DFT results

Ba$_2$Ga$_4$Te$_5$Se$_3$ (Pm, monoclinic)
functional: BEEF-vdW
hole effective mass (harmonic mean over directions): 0.702 m_0
ΔE$_{mix}$ vs. Cccm BaGa$_2$Te$_4$ and Cccm BaGa$_2$Se$_4$: 11.90 meV/atom

HgSn$_4$SeTe$_4$ (I4mm, tetragonal), same cell size and shape as PbSn$_4$SeTe$_4$
functional: r²SCAN+rVV10
remark: doubtful
DOS within ~0.2 eV of E$_F$: 0.263 states/eV per atom

Sr$_2$Mn$_2$OTe$_2$F$_2$ (I4/mmm, tetragonal), -1% [110] uniaxial strain
functional: DFT-r2SCAN
mean atomic volume: 20.1 Å³/atom

CrB$_4$ (Immm, orthorhombic)
functional: AM05
DOS within ~0.2 eV of E$_F$: 0.106 states/eV per atom

cubic Laves phase NbCr$_2$, +1.2% [110] uniaxial strain
functional: SCAN
DOS within ~0.2 eV of E$_F$: 1.059 states/eV per atom

CdGa2S3Se (P1)
functional: SevenNet-l3i5 (machine-learned potential)
heat of formation: -0.67 eV per atom

Ba$_2$MgAl$_7$ (P$\bar{4}$m2, tetragonal), same cell size and shape as Ba$_2$ZnAl$_7$
functional: DFT-r2SCAN
mean nearest-neighbour (NN) spacing: 2.841 Å
Mg-site bond length averaged over the 4 nearest neighbours: 2.756 Å

tetragonal LaSeF
functional: SOGGA
hole effective mass (harmonic mean over directions): 0.442 m_0

VPd2Ni2 (C2/m)
functional: DFT-r2SCAN
Pd-site bond length averaged over the 12 nearest neighbours: 2.634 Å

C11b Ti$_2$Pd, -4.5% (100) biaxial strain
functional: DFT-r2SCAN
c-axis lattice parameter: 9.474 Å
mass density: 7.324 g/cm^3
mean nearest-neighbour (NN) spacing: 2.700 Å
shortest center-to-vertex distance in the Pd coordination polyhedron: 2.700 Å
longest Pd–neighbour distance in the first coordination sphere: 2.700 Å
strain perpendicular to the (100) plane: 5.185 %
experiment: unstrained Ti2Pd (C11b, I4/mmm): a = 3.09, c = 10.084 Å

AsP (P$\bar{3}$m1, trigonal), at 2 GPa
functional: rVV10
DOS within ~0.2 eV of E$_F$: 0.165 states/eV per atom
mean Fermi velocity ⟨v$_F$⟩: 7.082 10⁵ m/s

Ag$_3$BiSe$_4$ (I$\bar{4}$2m, tetragonal)
functional: DFT-PBEsol
lowest zone-center optical phonon frequency (negative if imaginary): 32.04 cm⁻¹

zinc-blende SiGe, under biaxial strain of +3.6% in the (111) plane, other dimensions fixed
functional: DFT-r2SCAN
calculated smallest valence-to-conduction band gap at the same k-point: 1.124 eV

AuPS$_2$ (Pm, monoclinic), -1% (100) biaxial strain
functional: vdW-DF2
calculated band-gap energy: 0.53 eV

CdSiN$_2$ (I$\bar{4}$2d, tetragonal), at 6 GPa
functional: DFT-HSE06
mean atomic volume: 11.4 Å³/atom

Hf$_2$LiGa (Fm$\bar{3}$m, cubic), same cell size and shape as Hf$_2$CuGa
functional: DFT-r2SCAN
mean nearest-neighbour (NN) spacing: 2.822 Å
Li-site bond length averaged over the 8 nearest neighbours: 2.822 Å

ZnInGa3 (Cm)
functional: DFT-HSE06
lowest zone-center optical phonon frequency (negative if imaginary): 38.36 cm⁻¹

AgAuInBS$_4$ (I$\bar{4}$, tetragonal)
functional: DFT-r2SCAN
mean atomic volume: 20.0 Å³/atom

Mg$_2$HgZn$_3$O$_6$ (P3m1, trigonal)
functional: DFT-HSE06
heat of formation: -1.68 eV per atom

Cd$_5$S$_2$SeTe$_2$ (I$\bar{4}$m2, tetragonal)
functional: HLE17
effective mass of electrons: 0.15 m_0

Sc$_9$Hf$_2$Zr (Immm, orthorhombic)
functional: vdW-DF-C09
remark: doubtful: it includes the strain energy of another functional's geometry
ΔE$_{mix}$ vs. I4/mmm Sc$_3$Zr and I4/mmm Sc$_3$Hf: 0.126 meV/atom

Y$_2$PdAg (P4/mmm, tetragonal)
functional: BEEF-vdW
heat of formation: -0.59 eV per atom

Co2NiZnN (P4/mmm)
functional: DFT (LDA)
DOS within ~0.2 eV of E$_F$: 1.035 states/eV per atom
DOS spin polarization near E$_F$: -7.99 %
highest spin moment of any atom: 0.551 μB

ScGe2TaO8 (I-4m2)
functional: DFT-PBEsol
heat of formation: -2.43 eV per atom

AlNbO$_4$ (Cmmm, orthorhombic), under biaxial strain of +2% in the (100) plane, other dimensions fixed
functional: DFT-PBEsol
energy relative to the unstrained structure: 14.36 meV/atom
mean biaxial stress (tension positive): 10.77 GPa

MgO (P3m1, trigonal)
functional: SevenNet-0 (machine-learned potential)
mean atomic volume: 12.3 Å³/atom
experiment: MgO (Fm-3m): volume 9.33 Å³/atom (diffraction)

BeMg$_4$S$_4$Te (R3m, rhombohedral)
functional: PET-OMAD-S (machine-learned potential)
heat of formation: -1.12 eV per atom

CoAlGe (P4/nmm, tetragonal)
functional: DFT-HSE06
polycrystalline shear wave velocity: 3.572 km/s
Debye temperature derived from elastic moduli: 487.7 K

Ca$_2$AuIn (P4/mmm, tetragonal)
functional: rev-vdW-DF2
calculated band-gap energy: 0.00 eV

Al$_3$P$_2$As (I$\bar{4}$m2, tetragonal), under biaxial strain of +1% in the (110) plane, other dimensions fixed
functional: HSE06@PBE
calculated band-gap energy: 2.14 eV

AuCuIn4 (P4/mmm)
functional: PET-MAD-S 1.6 (machine-learned potential)
mean atomic volume: 22.3 Å³/atom

MgZnO2 (R-3m)
functional: DFT-PBEsol
heat of formation: -2.08 eV per atom